{"formula": "Ba3Ti2S6", "sg": "I4/mmm", "case": "+0.5% biaxial strain in the (001) plane", "xc": "DFT-PBEsol", "lattice strain Δd/d_0 of the (001) planes [%]": -0.300}
{"formula": "B3 aluminium arsenide", "xc": "DFT-PBEsol", "κ_l,avg (300 K) [W/mK]": 73.57, "isotopically pure lattice thermal conductivity κ_pure at 300 K, averaged over x, y and z [W/mK]": 73.57, "expt.": "thermal conductivity = 0.91 W/(cm K)"}
{"formula": "CuInS4Si", "sg": "No. 82", "case": "+1% (001) biaxial strain, out-of-plane dimension fixed", "xc": "DFT-r2SCAN", "calculated minimum direct band gap [eV]": 1.824}
{"formula": "calcium wolframate", "sg": "No. 13", "xc": "DFT-r2SCAN", "formation energy [eV per atom]": -2.8, "expt.": "CaWO4 (I41/a): formation enthalpy = -1645 kJ/mol (298 K, Barin's thermochemical tables)"}
{"formula": "BiGa2Nb4Rh4Sb", "sg": "No. 82", "xc": "DFT-PBEsol", "lowest optical phonon frequency at Γ (imaginary shown as negative) [1/cm]": 93.52}
{"formula": "white tin (elemental tin)", "case": "+0.5% uniaxial deformation along [001]", "xc": "DFT-r2SCAN", "atomic volume [A^3/atom]": 28, "expt.": "unstrained Sn (I41/amd): volume = 27.06 Å³/atom (298 K, diffraction)"}
{"formula": "Pt3Rh", "sg": "No. 221", "xc": "DFT-HSE06", "near-Fermi-level density of states (DOS, window half-width ≈ 0.2 eV) [states/eV per atom]": 1.308}
{"formula": "orthorhombic barium silicide", "case": "-1% uniaxial deformation along [010]", "xc": "DFT-PBEsol", "atomic volume [A^3/atom]": 28, "expt.": "unstrained BaSi2 (Pnma): volume = 29.03 Å³/atom (diffraction)"}
{"formula": "Cd6S4SeTe", "sg": "No. 8", "xc": "DFT-r2SCAN", "calculated minimum direct band gap [eV]": 1.389}
{"formula": "ordered Zn0.25Cd0.75Te0.75S0.25", "sg": "No. 8", "xc": "DFT-r2SCAN", "crystallographic density D_x [g/cm3]": 5.515, "mean NN distance [angstrom]": 2.554, "unit cell dimension a [angstrom]": 8.854, "b-axis lattice constant [angstrom]": 8.907, "c lattice constant [angstrom]": 7.617, "conventional unit-cell parameter β [degrees]": 125.0}
{"formula": "Al4Ir2Rh", "sg": "No. 166", "xc": "DFT-PBEsol", "remark": "without LO-TO splitting", "highest phonon wavenumber at q = 0 (without LO–TO splitting) [1/cm]": 364}
{"formula": "dicobalt carbide", "sg": "No. 58", "case": "-2.4% uniaxial deformation along [100]", "xc": "DFT (LDA)", "near-Fermi-level density of states (DOS, window half-width ≈ 0.2 eV) [states/eV per atom]": 0.888}